First-principles data

GGA-PBEsol run on Ti3RuPd4 intermetallic (space group #123), (110) facet, thickness t = 9.0 Å finished: calculated VBM–CBM gap = 0.00 eV
r²SCAN+D4 run on Ga5Al7 (space group C2/m), neutral Ga-on-Al antisite (next to 7 Al and 5 Ga), 36-atom cell finished: N(E) within ~0.4 eV of EF = 0.396 states/eV per atom
r²SCAN+SOC run on Ta5W4Cu intermetallic (space group #123), (110) facet, thickness t = 9.1 Å finished: N(E) within ~0.2 eV of EF = 0.827 states/eV per atom
r2SCAN meta-GGA run on Cd5Hg2Se7 (cadmium mercury selenide) (space group #1), point defect Hg_Se^0 (site 5 of 7), cell size N_atoms = 28 finished: calculated width of the largest electronic gap close to EF = 0.446 eV, calculated E_LUMO − E_HOMO = 0.251 eV
GGA-PBEsol run on Ba2BiTaO6 (barium bismuth tantalum oxide) (space group #148), point defect Hf_Ba, 1/8 substitution finished: calculated width of the largest electronic gap close to EF = 2.168 eV, calculated E_LUMO − E_HOMO = 0.902 eV [observed: Ba2BiTaO6 (R-3): band gap = 3.2 eV (film, 40 nm, optical absorption)]
BEEF-vdW run on Fe2Ir (space group C2/m) finished: magnetic moment = 1.96 μB per atom
GGA-PBEsol run on Y2Ir4GaGe3 (yttrium iridium gallium germanide) (space group #115), point defect Va_Y^0, cell size N_atoms = 30 finished: N(E) within ~0.4 eV of EF = 0.451 states/eV per atom
r2SCAN meta-GGA run on monoclinic HfO2 (space group P21/c), (100) surface, 15.1 Å film finished: calculated lowest direct band-gap energy E_dir = 4.249 eV [observed: bulk HfO2 (monoclinic, P21/c): smallest direct gap = 5.61 eV (powder, 300 K, diffuse reflectance)]